First-principles data

DFT (r2SCAN) predicts that EuMnOSe (space group No. 36) has a volume of 20.9 Å³ per atom.
DFT (r2SCAN) predicts that Nd3Ni13B2 (space group No. 191) has a volume of 13.0 Å³ per atom. In the lab, Nd3Ni13B2 (P6/mmm) shows a volume of 13.14 Å³/atom (diffraction).
DFT (r2SCAN) predicts that V4Cr3Ga (space group No. 123) has a volume of 13.0 Å³ per atom.
DFT (r2SCAN) predicts that palladium silicide (space group No. 62) has a volume of 14.2 Å³ per atom. When Pd2Si (P-62m) is measured, the volume is 13.94 Å³/atom (diffraction).
DFT (r2SCAN) gives KHfO(AsO4) (space group No. 15) a volume of 14.4 Å³ per atom.
DFT (r2SCAN) predicts that Bi3CuO6 (space group P2/m) has a volume of 14.6 Å³ per atom.
r2SCAN+rVV10 predicts that C3H5BrCuN3S (space group No. 14) has a volume of 12.2 Å³ per atom. In the lab, it shows a volume of 12.52 Å³/atom (100 K, diffraction).
DFT (r2SCAN) gives Sc2Co3Al9 (space group No. 63) a volume of 14.6 Å³ per atom.
DFT (r2SCAN) gives VNi15Sb4 (space group No. 123) a volume of 12.2 Å³ per atom.
DFT (r2SCAN) predicts that Rh2InSn2 (space group No. 59) has a volume of 19.4 Å³ per atom.
r2SCAN+rVV10 gives yttrium sulfide (space group No. 12) a volume of 25.5 Å³ per atom. Measurements on Y2S3 (P21/m) find a volume of 23.57 Å³/atom (293 K, diffraction).
DFT (r2SCAN) gives Nb6Ru2Al (space group No. 12) a volume of 16.5 Å³ per atom.
DFT (r2SCAN) gives Ge2N3H (space group Cmc21) a volume of 11.6 Å³ per atom.
DFT (r2SCAN) predicts that NaLiTeF6 (space group No. 102) has a volume of 13.5 Å³ per atom.
DFT (r2SCAN) predicts that Ti11Ni4Zn9 (space group Cmmm) has a volume of 14.6 Å³ per atom.
DFT (r2SCAN) predicts that Y2Sc (space group R3m) has a volume of 30.5 Å³ per atom.
r2SCAN+rVV10 predicts that La3P (space group Pnma) has a volume of 29.3 Å³ per atom.
DFT (r2SCAN) gives Rh5Ir4Cu (space group No. 123) a volume of 13.7 Å³ per atom.
DFT (r2SCAN) predicts that CrPd15Zn4 (space group No. 123) has a volume of 14.6 Å³ per atom.
DFT (r2SCAN) predicts that YbOSe (space group P4/nmm) has a volume of 19.2 Å³ per atom.
DFT (r2SCAN) gives ZrAg4 (space group No. 87) a volume of 18.0 Å³ per atom.
r2SCAN+rVV10 predicts that Rb2GaAs2 (space group P21/c) has a volume of 33.6 Å³ per atom. Experimentally, Rb2GaAs2 (P21/c) has a volume of 34.19 Å³/atom (diffraction).
r2SCAN+rVV10 gives Ba2CrTaSe6 (space group No. 12) a volume of 26.0 Å³ per atom.
DFT (r2SCAN) gives Y2NiRhB2N2 (space group No. 115) a volume of 11.9 Å³ per atom.